BEEF-vdW predicts that L21 Cu2MnAl has an enthalpy of formation of -0.16 eV atom⁻¹. PBE+D3 predicts that vanadyl molybdate (space group P4/n, #85) (remark: D3 may have made this false) has an enthalpy of formation of -2.12 eV atom⁻¹. r2SCAN0 predicts that gallium(III) phosphide has an enthalpy of formation of -0.58 eV atom⁻¹. When it is measured, the formation enthalpy is -24.4 kcal/mol (sphalerite, 298 K, dissociation pressure). r2SCAN0 predicts that SrMgSnSe4 (space group Fdd2) has an enthalpy of formation of -1.36 eV atom⁻¹. revPBE+D3 predicts that EuGa2Se4 (space group Fddd) has an enthalpy of formation of -1.03 eV atom⁻¹. PBE+D3 predicts that rocksalt lutetium mononitride has an enthalpy of formation of -1.91 eV atom⁻¹. In the lab, LuN (Fm-3m) shows a formation enthalpy of -72.2 kcal/mol (NaCl type). HSE06 predicts that orthorhombic TiPd martensite has an enthalpy of formation of -0.59 eV atom⁻¹. PBE+D3 predicts that Ruddlesden–Popper Sr3Ti2O7 (space group I4/mmm, #139) has an enthalpy of formation of -3.19 eV atom⁻¹. r2SCAN+rVV10 predicts that tantalum nickel sulfide (space group Cmcm, #63) has an enthalpy of formation of -1.06 eV atom⁻¹. PBE0 predicts that CsLiSO4 (space group Pnma) has an enthalpy of formation of -1.99 eV atom⁻¹. PBE+D3 predicts that Cs2Ag2TiS4 (space group P42/mcm, #132) has an enthalpy of formation of -1.02 eV atom⁻¹. rVV10 gives paraelectric SbSI (space group Pnma) an enthalpy of formation of -0.35 eV atom⁻¹. When SbSI (phase not stated) is measured, the formation enthalpy is -25.4 kcal/mol (vapour pressure measurement). r2SCAN+rVV10 predicts that In2Te3 (space group Imm2) has an enthalpy of formation of -0.41 eV atom⁻¹. In experiments on In2Te3 (F-43m), the formation enthalpy is -191.6 kJ/mol (298.15 K). r2SCAN0 gives xenotime terbium orthophosphate an enthalpy of formation of -3.39 eV atom⁻¹. As measured, it has a formation enthalpy of -1969 kJ/mol (powder, 298.15 K, oxide-melt solution calorimetry). RPA predicts that ErCl3 (space group C2/m) (on the r2SCAN+rVV10 structure) has an enthalpy of formation of -2.58 eV atom⁻¹. Experiment gives it a formation enthalpy of -231.8 kcal/mol, or -2.513 eV/atom (298 K, solution calorimetry). revPBE+D3 gives B33 ZrPd an enthalpy of formation of -0.63 eV atom⁻¹. Experimentally, ZrPd (Cm) has a formation enthalpy of -122.6 kJ/mol (high-temperature mixing calorimetry at 1400 K).